Computed values

Crystal  Space group  Case  Method  Remark  Result  lab value
(110) B1 BaO surface  -  11.7-Å-thick slab  AM05  -  E_vac − E_VBM 2.0 eV  BaO (Fm-3m): ionisation energy = 5 eV (photoemission threshold)
HfTiN2  P4/mmm  C substituting for N (next to 2 Hf and 4 Ti), 6.25% C  PBEsol  -  unit-cell edge length a 3.096 Å; c-axis length 4.375 Å; doped-site bond distance d_avg, averaged over the 6 nearest neighbours 2.161 Å; per-atom volume change ΔV/V0 0.385 %  -
InTe  P63/mmc, No. 194  2D sheet, N = 3 layers  r2SCAN+rVV10  -  E_vac − E_VBM 5.1 eV  -
diamond-cubic Ge  -  neutral hydrogen interstitial, 54-atom supercell  SCAN  doubtful  density of states within about 0.4 eV of the Fermi energy 0.071 states/eV per atom  -
TlLuAsCl  R3m, No. 160  2D sheet, 1 monolayer  LDA  doubtful  E_vac − E_CBM 3.6 eV  -
chalcopyrite SnZnAs2  -  -  optB88-vdW  -  volume per atom 27 Å³ per atom  volume = 25.04 Å³/atom (diffraction)
IrNiGaBi  Pmn21  -  r2SCAN  -  heat of formation -0.1 eV/atom  -
Rh2Sn  Pnma  Al substituting for Sn, 1 in 8  PBEsol  -  unit-cell edge length a 5.479 Å; lattice constant b 4.180 Å; c-axis length 7.985 Å; doped-site bond distance d_avg, averaged over the 10 nearest neighbours 2.661 Å; per-atom volume change ΔV/V0 -1.619 %  -
(100) CdSrSi3 surface  I4mm, No. 107  9.3-Å-thick slab  PBE  -  calculated band gap 0.0 eV  -
GaAl2AsSb2  Imm2  -  PBEsol  -  calculated band gap 0.5 eV  -
(001) α-cristobalite SiO2 surface  -  5.3-Å-thick slab  PBE+D3(BJ)  -  calculated band gap 3.4 eV  bulk SiO2 (phase not stated): band gap = 9.0 eV (indirect)
(010) NiPtGe2 surface  Pmn21, No. 31  11.2-Å-thick slab  PBE  -  mean nearest-neighbour distance 2.448 Å; slab thickness d between the centres of the outermost atoms 10.33 Å; minimum interatomic distance 2.437 Å  -
(001) rock-salt InAs surface  Fm-3m, No. 225  8.5-Å-thick slab  PW91  -  work function φ 4.7 eV  InAs (zincblende, F-43m): work function = 4.55 eV
Sn3HfS8  P-3m1, No. 164  -  rVV10  -  maximum zone-centre vibrational frequency of the computational cell 318.2 1/cm; energy of mixing ΔE_mix (reference states: HfS2 and SnS2, both in space group P-3m1) 46.73 meV/atom  -
(11-20) AlGaAsSb surface  R3m, No. 160  8.5-Å-thick slab  HSE06  -  calculated band gap 1.5 eV  -
Ta3CN2  Pmm2, No. 25  neutral tantalum vacancy (site 3 of 4), 24-site supercell, all Δμ = 0 relative to the elemental phases  SevenNet-l3i5 (machine-learned potential)  -  E_f 4.4 eV  -